DFT results

Formula & Space group & Case & observed & Method & Remark & Result \\
\hline
Li6VBr4Cl4 & I4/mmm & - & - & PET-OMat-S (machine-learned potential) & doubtful: the cell and its end members may not have kept one structure & ΔE$_{mix}$ vs. Fm-3m Li$_{6}$VCl$_{8}$ and Fm-3m Li$_{6}$VBr$_{8}$ 10.35 meV/atom \\
β-Sn$_{3}$N$_{4}$ & - & C$_{N}$ (site 1 of 2), sublattice concentration 1/16 & - & PBEsol & - & cell spin magnetic moment 1 Bohr magnetons; maximum local spin moment 0.371 Bohr magnetons \\
Ta3Ge4Si2 & C222 & - & - & r2SCAN & - & N(E) within ~0.2 eV of E$_{F}$ 0.353 states/eV per atom \\
Ni$_{3}$Cu$_{3}$Al$_{2}$ & R-3m & - & - & EAM (force field) & - & cell volume per atom 12.8 Å3/atom \\
(001)-oriented TiVSi$_{4}$ surface & P2/c & 5.8 Å thick & - & MS2 & doubtful: it includes the strain energy of another functional's geometry & surface energy γ 2.10 J/m² \\
GeSi2C2Sn & P3m1 & neutral Si-on-Sn antisite (site 2 of 2), 36-atom cell, from the pure elements & - & r2SCAN & - & formation energy -1.46 eV \\
Co$_{3}$PdSi$_{4}$ & R3 & Ga$_{Si}$ (next to 6 Co, 1 Pd and 6 Si), 25% Ga doping & - & WC & doubtful: the average over energy may be far from the value at the Fermi level itself, and can even change the other way & N(E) within ~0.4 eV of E$_{F}$ 0.348 states/eV per atom \\
Ba$_{2}$SnO$_{4}$ & - & (001) film, thickness ≈ 13 Å, Sr substituted for the outermost Ba & - & PBEsol & - & CBM depth below vacuum 2.03 eV \\
AuAg & - & (11-20) film, thickness ≈ 7 Å, Zn substituted for the outermost Ag & - & PBEsol & - & WF 4.51 eV \\
MnS & R-3m & - & MnS (α, Fm-3m): ordered moment = 5 μB (for Mn, low temperature, neutron diffraction) & PBEsol & - & maximum local spin moment 3.973 Bohr magnetons \\
NbOBrI & C2 & sheet, 1L & - & PBE & - & calculated E$_{gap}$ 0.79 eV \\
(11-20)-oriented ScAlN$_{2}$ surface & P3m1 & 6.7 Å thick & - & revPBE & - & valence band maximum below the vacuum level 4.03 eV \\
TaNb3PN3 & Pm & neutral P-on-N antisite (site 1 of 3), 32-atom cell & - & r2SCAN & doubtful: the average over energy may be far from the value at the Fermi level itself, and can even change the other way & N(E) within ~0.4 eV of E$_{F}$ 0.129 states/eV per atom \\
Zn3SSeTe & P3m1 & neutral Zn vacancy (next to 1 S and 3 Te), 24-atom cell & - & PBE & - & average outward displacement of the defect's nearest neighbors -0.183 Å; largest atomic shift in the host crystal 0.228 Å \\
(100)-oriented orthorhombic NiGe surface & Pnma & 7.9 Å thick & - & rSCAN & - & WF 4.84 eV \\
TiNb$_{2}$TaC$_{4}$ & P2/m & neutral Nb$_{Ta}$, 32-atom host supercell & - & PBE & - & average outward displacement of the defect's nearest neighbors 0.009 Å; largest atomic shift in the host crystal 0.009 Å \\
GeSi5N8 & I-4 & neutral Si vacancy (site 1 of 2), 28-atom cell, from the pure elements & - & LDA & - & formation energy 11.45 eV \\
In$_{2}$GaAl$_{3}$Sb$_{5}$As & Cm & - & - & PET-OMat-S (machine-learned potential) & - & B$_{0}$ 45 GPa \\
orthorhombic tridymite (SiO$_{2}$) & C222$_{1}$ & (110) surface, 13.2 Å thick & SiO2 (amorphous): ionisation energy = 9.4 eV & PBE+D3 & - & valence band maximum below the vacuum level 6.48 eV \\
(100)-oriented rutile TiO$_{2}$ surface & - & 11.5 Å thick & TiO2 (rutile, P42/mnm): mean surface energy = 2.2 J/m² (anhydrous surface) & SevenNet-l3i5 (machine-learned potential) & - & surface energy γ 0.66 J/m² \\
Ga$_{2}$BP$_{3}$ & Pm & In$_{Ga}$ (site 4 of 4), sublattice concentration 1/8 & - & revPBE+D3 & doubtful: it includes the strain energy of another functional's geometry & substitution energy E$_{sub}$ 0.98 eV \\
InAl3Ga2N6 & Pm & - & - & PET-MAD-S 1.6 (machine-learned potential) & - & formation energy per atom -1.02 eV per atom \\
(110)-oriented cubic CdTe surface & - & 14.0 Å thick & CdTe (cubic, F-43m): electron affinity = 4.4 eV & PBE & - & CBM depth below vacuum 4.13 eV \\
NiAl2 & Immm & (001) surface, 4.0 Å film & - & r2SCAN & - & N(E) within ~0.2 eV of E$_{F}$ 0.709 states/eV per atom \\
(101)-oriented CoNiSi$_{4}$ surface & P4/mmm & 6.2 Å thick & - & PBEsol & - & surface energy γ 1.50 J/m² \\
Ta$_{2}$O$_{5}$ & C2/m & - & Ta2O5 (phase not stated): band gap = 4.2 eV (300 K) & RPBE & - & calculated largest energy gap near the Fermi level 3.266 eV; calculated HOMO-LUMO gap 3.266 eV \\
Ga$_{2}$Al$_{2}$Se$_{3}$S & P3m1 & Bi$_{Se}$ (site 5 of 6), sublattice concentration 1/18 & - & PBE+D3(BJ) & - & a-axis length 3.705 Å; unit-cell edge length c 32.33 Å; doped-site bond distance d$_{avg}$, averaged over the 3 nearest neighbours 2.736 Å; per-atom volume change ΔV/V$_{0}$ 1.265 % \\
PdPtTe$_{2}$ & R3m & S$_{Te}$ (next to 3 Pd), sublattice concentration 1/14 & - & PBE+D3(BJ) & - & substitution energy E$_{sub}$ 0.17 eV \\
TaSi & P63/mmc & - & - & PET-OMat-S (machine-learned potential) & - & cell volume per atom 21.0 Å3/atom \\
Lu2O3 & R-3c & - & Lu2O3 (Ia-3): Poisson's ratio = 0.287 (polycrystal, 95.7% dense, 293 K, sonic resonance); Lu2O3 (Mn2O3 type, Ia-3): longitudinal speed of sound = 5.073 km/s (polycrystal, 293 K, 96% dense, resonance), transverse speed of sound = 2.772 km/s (polycrystal, 293 K, 96% dense, resonance), Debye temperature = 376.1 K (polycrystal, 293 K, from elastic constants, 96% dense) & MACE-MPA-0+D3(BJ) (machine-learned potential) & - & elastic tensor component C$_{44}$ 84.90 GPa; ν$_{VRH}$ 0.287; longitudinal wave velocity of the polycrystalline aggregate 5.255 km s⁻¹; transverse sound velocity v$_{t}$ of the polycrystalline aggregate 2.872 km s⁻¹; elastic-constant Debye temperature T$_{D}$ 402.1 K \\
HfSn3S7Se & P3m1 & - & - & HSE06@PBE & - & calculated largest energy gap near the Fermi level 1.399 eV; calculated HOMO-LUMO gap 1.399 eV \\
MgSnSSe & R3m & (11-20) surface, 5.9 Å film & - & LDA & - & mean nearest-neighbour distance 2.537 Å; z$_{max}$ − z$_{min}$ of the slab's atomic positions 4.787 Å; minimum atomic pair distance r$_{min}$ 2.452 Å \\